Simulation summary

Calculations on hexagonal Ni$_{3}$Pd (P6$_{3}$/mmc) with PBE yield a magnetic moment per atom of 0.59 μB/atom. In the lab, Ni0.75Pd0.25 (alloy, Fm-3m) shows a saturation moment per atom of 0.59 μB.
Calculations on rhombohedral Ta$_{5}$NbN$_{6}$ (R3) (at 3 GPa) with PBE yield a N(E) within ~0.4 eV of E$_{F}$ of 0.253 states/eV per atom.
With PBEsol, we obtain for SmOCl (P4/nmm) (+1.6% biaxial strain in the (110) plane) a calculated band-gap energy of 0.00 eV. Experiment gives unstrained SmOCl (tetragonal layered, DyOCl-type, P4/nmm) an optical gap of 4.74 eV (powder, diffuse reflectance spectroscopy).
Calculations on LaFeO3 (Pm-3m) with PET-OMat-S (machine-learned potential) yield a cell volume per atom of 12.4 Å3/atom. As measured, LaFeO3 (Pnma) has a volume of 12.10 Å³/atom (50 K, diffraction).
With MACE-MPA-0 (machine-learned potential), we obtain for MoP (Fm-3m) an enthalpy of formation of 0.02 eV per atom.
Calculations on tetragonal AlSi$_{2}$TaO$_{8}$ (I$\bar{4}$m2) (using the ScSi$_{2}$TaO$_{8}$ cell parameters) with LDA (remark: without LO-TO splitting) yield a highest phonon wavenumber at q = 0 (without LO–TO splitting) of 984 cm-1.
With PBE, we obtain for monoclinic BaSi$_{2}$O$_{5}$ (barium disilicate) (C2/m) an enthalpy of formation of -2.58 eV per atom. Experimentally, BaSi2O5 (Pnma) has a formation enthalpy of -3.174 eV/atom (298 K).
Calculations on hexagonal ordered Hf$_{0.5}$Ti$_{0.5}$B$_{2}$ (P6/mmm) (+1.2% uniaxial deformation along [0001]) with WC yield a N(E) within ~0.2 eV of E$_{F}$ of 0.121 states/eV per atom, a total energy per atom referenced to zero strain of 1.629 meV per atom and a uniaxial stress (+ tensile, − compressive) of 4.984 GPa.